[DFT-r2SCAN] Fe3ScO6 in C2/c: EFM − E_min (minimum over collinear and non-collinear orders) = 330 meV per magnetic atom
[DFT-PBEsol] ilmenite-type NaNbO3: average volume per atom = 12.8 Å^3/atom [experiment: volume = 12.83 Å³/atom (diffraction)]
[DFT-r2SCAN] Ti2TaVN6 in R3: D_calc = 6.48 g/cm3, energy relative to competing phases = 224 meV atom⁻¹, cohesive energy per atom = 6.26 eV/atom
[DFT-r2SCAN] Co5Al in P-62m: energy gain ΔE of the spin-spiral (SS) state vs. the lowest collinear state = 0.0 meV per magnetic atom, portion of the energy cost of twisting the magnetic order offset by frustrated couplings = 10 %, canting angle from collinear alignment of the spin spiral's closest spins that rotate relative to each other = 0.00 degrees, spin-spiral twist rate q = 0 ° per nm